Computed values

DFT-LDA gives CsCl-type rhodium aluminide a cell volume per atom of 12.9 Å³ per atom.
r²SCAN predicts that Cu6AuSn (P4/mmm) has a cell volume per atom of 13.5 Å³ per atom.
HSE06@PBE predicts that alpha-Al2O3 (R-3c) (-3.6% biaxial strain in the (0001) plane, other dimensions held) has a computed Eg of 8.68 eV. In experiments on unstrained Al2O3 (α, R-3c), the band gap is 8.7 eV (single crystal).
GGA-PBE gives GeSnSSe (P4/mmm) an elastic constant C44 of 21.30 GPa, a Poisson's ratio (Voigt–Reuss–Hill average) of 0.253, a speed of sound (longitudinal, polycrystalline) of 4.345 km s⁻¹, a transverse wave speed cT in a polycrystalline solid of 2.498 km s⁻¹ and a Debye temperature from elastic constants of 285.8 K.
GGA-PBE predicts that monoclinic Sn2HfGeN4 (Cm) (+1.5% uniaxial strain along [100]) has a cell volume per atom of 15.9 Å³ per atom.
GGA-PBE predicts that trigonal InAlN2 (P3m1) (+1.2% shear strain between [1-100] and [0001]) has an average nearest-neighbor distance of 1.985 Å, a minimum first-shell coordination distance d_min of Al of 1.880 Å and a d_max from Al to its first coordination shell of 2.010 Å.
GGA-PBE gives orthorhombic FeIn2 (Fmmm) (on the lattice of FeSn2) a near-Fermi-level density of states (DOS, window half-width ≈ 0.4 eV) of 0.727 states/eV per atom and a largest atomic spin magnetic moment of 2.071 Bohr magnetons.
PET-MAD-S 1.6 (machine-learned potential) gives hexagonal Be (beryllium) (P63/mmc) a cell volume per atom of 8.0 Å³ per atom. Measurements on it find a volume of 8.11 Å³/atom (diffraction).
HSE06@PBE predicts that Mo4Te7S (Cm) has a computed Eg of 0.97 eV.
PET-MAD-S 1.6 (machine-learned potential) predicts that monoclinic Sn4GeS3Te2 (Cm) (remark: doubtful: it relaxed to a cell whose proportions differ from the given one's by over 8%) has a bulk modulus B of 29 GPa.
PET-MAD-S 1.6 (machine-learned potential) predicts that tetragonal ZrTiSe4 (P-4m2) (at 1.5 GPa) has a cell volume per atom of 22.8 Å³ per atom. In the lab, ZrTiSe4 (P2/m) at ambient pressure shows a volume of 23.13 Å³/atom (diffraction).
AM05 gives YNbO4 (P2/c) a computed Eg (direct) of 3.600 eV. Experiment gives YNbO4 (monoclinic fergusonite, C2/c) a band gap of 4.56 eV (powder, 300 K, diffuse reflectance).